First-principles data

copper hafnium sulfide CuHf3S6 in No. 157 / PBEsol / G: 34 GPa / Young's modulus of elasticity: 85 GPa
intermetallic TiW3 in No. 225 / PBEsol / G: 92 GPa / Young's modulus of elasticity: 248 GPa
AgNiCo4S8 in F-43m / r2SCAN / G: 38 GPa / Young's modulus of elasticity: 103 GPa
intermetallic TbMg2 in No. 194 / r2SCAN / G: 25 GPa / Young's modulus of elasticity: 63 GPa
intermetallic Ba7Al2Bi in No. 36 / r2SCAN / G: 8 GPa / Young's modulus of elasticity: 19 GPa
LaSnAsO in P-3m1 / r2SCAN+rVV10 / G: 45 GPa / Young's modulus of elasticity: 109 GPa
LaYbYHfSe6 in No. 146 / r2SCAN / G: 23 GPa / Young's modulus of elasticity: 62 GPa
titanium vanadium boride TiVB3 in No. 63 / PBEsol / G: 259 GPa / Young's modulus of elasticity: 591 GPa
AuBe5-type ZrNi5 / r2SCAN / G: 98 GPa / Young's modulus of elasticity: 251 GPa; vs experimental value: ZrNi5 (F-43m): Young's modulus 250.2 GPa (polycrystal, film, nanoindentation)
Mg3Sc2GeS4 in C2/m / r2SCAN / G: 54 GPa / Young's modulus of elasticity: 133 GPa
KCa7GaSn6Te7O42 in P1 / r2SCAN+rVV10 / G: 48 GPa / Young's modulus of elasticity: 126 GPa
ThCr2Si2-type LaNi2As2 / r2SCAN / G: 41 GPa
InAsO4 in No. 60 / r2SCAN / G: 89 GPa / Young's modulus of elasticity: 230 GPa
ruthenium gallium germanide Ru2GaGe in No. 225 / r2SCAN / G: 88 GPa / Young's modulus of elasticity: 235 GPa
Na2La2Ag(BO3)3 in No. 46 / r2SCAN / G: 43 GPa / Young's modulus of elasticity: 111 GPa
ordered Na0.5Li0.5CaMnV2P3O12 in No. 1 / r2SCAN+U / G: 47 GPa / Young's modulus of elasticity: 124 GPa